Calculated properties

crystal, symmetry, system, experimental value, functional, remark, result
C2H2Cl4, P21/c, -, -, rMS-RPBEl, doubtful, directional harmonic mean hole mass ⟨1/mh*⟩⁻¹ 3.108 m₀
PtPd3Ge4, Pm, -, -, r2SCAN+rVV10, doubtful: it includes the strain energy of another functional's geometry, ΔEf -0.46 eV atom⁻¹
HfNb2N, Cmc21, -, -, DFT-r2SCAN, -, D_calc 10.07 g/cc; average nearest-neighbor distance ⟨dNN⟩ 2.183 angstrom; cell length a 3.011 angstrom; unit-cell parameter b 16.59 angstrom; lattice parameter c 4.994 angstrom; mean first-shell distance ⟨R⟩ for the Nb site 2.201 angstrom
Cu4P3Te4, P-1, -, -, DFT-r2SCAN, -, directional harmonic mean hole mass ⟨1/mh*⟩⁻¹ 0.583 m₀
Al5As4Sb, R-3m, -, -, DFT-PBEsol, -, volume 19.1 Å3/atom
Na2AlGaTe4, Pc, -, -, DFT-HSE06, -, calculated lowest direct bandgap 2.577 eV
V2CrRuN4, P3m1, -3.6% uniaxial strain along [1-100], -, DFT-r2SCAN, -, cell length a 2.688 angstrom; lattice parameter c 10.69 angstrom; D_calc 7.552 g/cc; average nearest-neighbor distance ⟨dNN⟩ 2.013 angstrom; shortest N–X distance (X in the first shell) 1.975 angstrom; longest N bond length in the first coordination shell 2.175 angstrom
CoAu5, P4/mmm, "(001) biaxial strain, ε∥ = +1.5%, ε⊥ = 0", -, DFT-PBEsol, -, net magnetization 0.30 Bohr magnetons per atom
PbZn5Se6, P3m1, at the lattice parameters of PbZn5S6, -, DFT-r2SCAN, -, conduction-band effective mass 0.69 m₀
Cu3AgNb4O12, P1, at 2.5 GPa, -, DFT-PBEsol, doubtful, directional harmonic mean hole mass ⟨1/mh*⟩⁻¹ 3.037 m₀
Hf4PtPd, P4/mmm, "biaxial ε∥ = +1.5%, (001) plane", -, WC, -, density of states within about 0.2 eV of the Fermi energy 0.534 states/eV per atom
Cd2ZnSSe2, Cmc21, -, -, GW (G0W0@r2SCAN), -, calculated band gap Eg 2.07 eV
Pb4MgS2Se3, R-3m, -, -, DFT-HSE06, -, D_calc 7.248 g/cc; average nearest-neighbor distance ⟨dNN⟩ 2.937 angstrom; cell length a 4.201 angstrom; lattice parameter c 51.90 angstrom; mean distance between the magnesium site and the 6 closest atoms 2.823 angstrom
SnZnHf2O6, R3, -, -, r2SCAN+rVV10, -, D_calc 6.756 g/cc; average nearest-neighbor distance ⟨dNN⟩ 2.019 angstrom; cell length a 5.419 angstrom; mean distance between the hafnium site and the 6 closest atoms 2.077 angstrom
Al6Se5S, P3m1, "biaxial ε∥ = -1.5%, (0001) plane", -, rev-vdW-DF2, -, conduction-band effective mass 0.46 m₀
BiVCl6, R-3, +2% uniaxial strain along [0001], -, DFT-r2SCAN, -, volume 25.2 Å3/atom
In4AuSb5, R-3m, at the lattice parameters of In4GaSb5, -, DFT-HSE06, -, calculated band gap Eg 0.00 eV
Zr3AlTe, Cmcm, -, -, DFT-r2SCAN, -, ΔEf -0.47 eV atom⁻¹
Sc4AsSe3, I4/mmm, -, -, AM05, -, ΔEf -1.67 eV atom⁻¹
BaYAgSe3, Cmcm, -, -, DFT-PBEsol, -, ΔEf -1.57 eV atom⁻¹
HfPd2NiGe2, P-4m2, -, -, MS1, -, density of states within about 0.2 eV of the Fermi energy 0.605 states/eV per atom
Hf2V3Rh, R-3m, "biaxial ε∥ = -0.5%, (0001) plane", -, DFT-r2SCAN, -, ε⊥ (normal to the (0001) plane) 0.500 %
B2 nickel monoaluminide, -, -, "C44 = 112 GPa (B2, single crystal, 298 K), Poisson's ratio = 0.313 (polycrystal, 295 K)", CHGNet 0.3.0 (machine-learned potential), -, elastic constant C44 49.87 GPa; polycrystalline Poisson's ratio ν (Hill average) 0.430; polycrystalline longitudinal elastic wave velocity vl 5.668 km s⁻¹; isotropic aggregate VS 1.979 km s⁻¹; Debye temperature from elastic constants 292.4 K
C28H14Cl2N4, P-1, -, -, r2SCAN+D3(BJ), -, calculated lowest direct bandgap 0.162 eV
B2S2O9, C2, "biaxial ε∥ = +0.5%, (001) plane", -, DFT (LDA), doubtful, directional harmonic mean hole mass ⟨1/mh*⟩⁻¹ 3.008 m₀
Ga7N3P3As, Imm2, -, -, DFT-r2SCAN, -, calculated lowest direct bandgap 0.195 eV
strontium orthostannate (Sr2SnO4), Fddd, -, "Sr2SnO4 (Cmce): optical gap = 4.6 eV (roughly, at an unstated temperature, by optical absorption)", DD-r2SCANH, -, calculated lowest direct bandgap 5.392 eV; median photon energy hν for optical transitions 11.92 eV
NaTl2TaSe4, I-42m, -, -, rVV10, -, calculated band gap Eg 1.71 eV
V6PdGa, Pm-3, at the lattice parameters of Cr6PdGa, -, LAK, "doubtful: a missing or small moment may come from starting with too little spin, or none", density of states within about 0.2 eV of the Fermi energy 1.352 states/eV per atom
C10H8Br2Cl2N2Pd, P-1, pressurized to 1 GPa, -, DFT (LDA), doubtful, directional harmonic mean hole mass ⟨1/mh*⟩⁻¹ 3.408 m₀
UIrSb, F-43m, -, -, BEEF-vdW, -, Debye temperature from elastic constants 198.0 K
Hf2PtSe3Te3, Cm, -, -, HSE06+D3, -, volume 26.6 Å3/atom